{"compound": "Rh4GaGeAs2", "space_group": "No. 1", "method": "r2SCAN+rVV10", "net spin moment [μ_B/atom]": 0.0}
{"compound": "CaLa3Ga4 intermetallic", "space_group": "No. 59", "system": "(001) facet, different surface termination", "method": "r2SCAN+rVV10", "surface formation energy [J m-2]": 0.7}
{"compound": "KVTe2 (potassium vanadium telluride)", "space_group": "No. 12", "method": "r2SCAN+rVV10", "cell volume per atom [Å³ per atom]": 29}
{"compound": "KMo5Se2S8", "space_group": "No. 2", "method": "revTPSS", "cell volume per atom [Å³ per atom]": 24}
{"compound": "TaSbO5", "space_group": "No. 9", "method": "r2SCAN meta-GGA", "enthalpy of formation [eV/atom]": -2.3}
{"compound": "BeCdSi2As4", "space_group": "No. 82", "method": "r2SCAN meta-GGA", "enthalpy of formation [eV/atom]": -0.2}
{"compound": "Mg4As2O", "space_group": "No. 148", "system": "(10-11) facet", "method": "r2SCAN+rVV10", "remark": "may be polar", "surface formation energy [J m-2]": 0.8}
{"compound": "TiWTc2 intermetallic", "space_group": "No. 225", "method": "r2SCAN meta-GGA", "mean formation energy of a set of vacancies [eV]": 3.18}
{"compound": "La2Pb5Sn3 intermetallic", "space_group": "No. 65", "system": "(010) facet", "method": "r2SCAN meta-GGA", "surface formation energy [J m-2]": 0.2}
{"compound": "CoSbS3", "space_group": "Pnma", "method": "r2SCAN meta-GGA", "calculated density [g/cc]": 4.87, "signed distance to the hull of all other phases (positive above) [meV per atom]": 36, "cohesion energy [eV/atom]": 3.60}
{"compound": "Mg18Ni8ZnGaSb8Te12", "space_group": "No. 6", "method": "r2SCAN meta-GGA", "calculated density [g/cc]": 5.50, "signed distance to the hull of all other phases (positive above) [meV per atom]": 62, "cohesion energy [eV/atom]": 3.17, "D(EF) [per eV per atom]": 0.23}
{"compound": "ZrTaRu2 intermetallic", "space_group": "No. 225", "method": "r2SCAN+rVV10", "remark": "the magnetic order is undecided", "net spin moment [μ_B/atom]": 0.1}
{"compound": "ordered YGe0.5Si0.5", "space_group": "No. 11", "system": "(111) facet", "method": "r2SCAN meta-GGA", "WF [eV]": 3.6}
{"compound": "Cu3Al4PS6", "space_group": "No. 146", "method": "r2SCAN meta-GGA", "enthalpy of formation [eV/atom]": -0.9}
{"compound": "carborundum", "space_group": "No. 205", "method": "r2SCAN meta-GGA", "hydrogenic donor ionization energy ED [meV]": 21.7, "orbit radius of a donor electron in the hydrogenic model [Å]": 22.9, "static dielectric constant for point-charge screening": 14.5}
{"compound": "SrBeGeO4", "space_group": "Cc", "method": "HSE06 hybrid DFT", "calculated Eg (direct) [eV]": 5.87}
{"compound": "Mg2AsN3", "space_group": "Cmc21", "method": "r2SCAN meta-GGA", "net spin moment [μ_B/atom]": 0.0}
{"compound": "strontium orthoborate", "space_group": "No. 167", "method": "r2SCAN meta-GGA", "net spin moment [μ_B/atom]": 0.0}
{"compound": "Ag24CAs7HS31", "space_group": "Cm", "method": "r2SCANh", "calculated density [g/cc]": 4.80, "signed distance to the hull of all other phases (positive above) [meV per atom]": 26}
{"compound": "lithium monoarsenide", "space_group": "No. 154", "method": "r2SCAN meta-GGA", "net spin moment [μ_B/atom]": 0.0}
{"compound": "boron monophosphide", "space_group": "No. 136", "method": "r2SCAN+rVV10", "cell volume per atom [Å³ per atom]": 12, "observed": "BP (F-43m): volume 11.77 Å³/atom (diffraction)"}
{"compound": "BaLa8 intermetallic", "space_group": "No. 12", "method": "r2SCAN+rVV10", "remark": "the magnetic order is undecided", "maximum local magnetic moment [μB]": 0.13, "magnetisation μ0M [T]": 0.00, "abs(P(EF)) [%]": 0.00}
{"compound": "Mg15BeSnSi15As24P8", "space_group": "No. 1", "system": "(12-2) facet", "method": "r2SCAN meta-GGA", "surface formation energy [J m-2]": 0.8}
{"compound": "garnet-type Co3Al2Si3O12", "method": "r2SCAN+U", "maximum local magnetic moment [μB]": 2.68, "magnetisation μ0M [T]": 0.00, "energy advantage of parallel spin alignment over the best alternative arrangement [meV per magnetic atom]": -1}
{"compound": "pyrochlore manganese pyroantimonate", "system": "(110) facet", "method": "r2SCAN+U", "surface formation energy [J m-2]": 1.1}
{"compound": "Bi14SnTcAs8S12", "space_group": "P3m1", "method": "r2SCAN+rVV10", "calculated density [g/cc]": 7.39, "signed distance to the hull of all other phases (positive above) [meV per atom]": 114, "cohesion energy [eV/atom]": 3.17}
{"compound": "Ti4N5", "space_group": "I4/m", "system": "slab: large", "method": "r2SCAN meta-GGA", "remark": "−0.74 eV on another face", "E_ads of OH (r2SCAN) [eV]": -0.52}
{"compound": "ordered Mg0.5Cd0.5In2Se2S2", "space_group": "No. 216", "method": "r2SCAN+rVV10", "calculated density [g/cc]": 5.08, "cohesion energy [eV/atom]": 3.49}
{"compound": "β-zinc tetraborate", "method": "DD-r2SCANH with spin-orbit coupling", "minimum direct energy gap less the fundamental gap with the dielectric-dependent hybrid DD-r²SCANH [eV]": 0.20}
{"compound": "CuBe4AlO6 (copper beryllium aluminum oxide)", "space_group": "No. 194", "method": "GGA-PBEsol", "net spin moment [μ_B/atom]": 0.0}
{"compound": "Ni2In2Al intermetallic", "space_group": "No. 164", "system": "(01-12) facet, spin polarisation off", "method": "GGA-PBEsol", "WF [eV]": 4.7}
{"compound": "Ca12Te4O25", "space_group": "No. 1", "method": "r2SCAN meta-GGA", "enthalpy of formation [eV/atom]": -2.5}